Computed values

With DFT (PBEsol), we obtain for Li2Na2AsBr (space group R3m) an atomic volume of 25.2 Å3/atom.
With r2SCAN meta-GGA, we obtain for CsCl-type AlRu (under uniaxial strain of +2% in the [111] direction) an atomic volume of 13.4 Å3/atom. Experimentally, unstrained AlRu (Pm-3m) has a volume of 13.39 Å³/atom (diffraction).
With r2SCAN meta-GGA, we obtain for RuCoSi4 (space group R-3m) (at 10 GPa) an atomic volume of 13.0 Å3/atom.
Calculations on W3GeV5 (space group Fmm2) with DFT (PBE) yield an atomic volume of 14.5 Å3/atom.
Calculations on VSeO4 (space group P21/c) (AFM, alternating (010) planes) with DFT (PBEsol) yield an atomic volume of 12.6 Å3/atom.
With DFT (PBE), we obtain for B1 InN an atomic volume of 13.0 Å3/atom. Measurements on InN (P63mc) find a volume of 15.39 Å³/atom (diffraction).
Calculations on ZrO2 (space group P42/nmc) with DFT-LDA yield an atomic volume of 10.8 Å3/atom. When ZrO2 (P42/nmc) is measured, the volume is 11.16 Å³/atom (diffraction).
Calculations on rutile TiO2 (space group P42/mnm) with MACE-MPA-0 (machine-learned potential) yield an atomic volume of 10.7 Å3/atom. When TiO2 (P42/mnm) is measured, the volume is 10.39 Å³/atom (300 K, diffraction).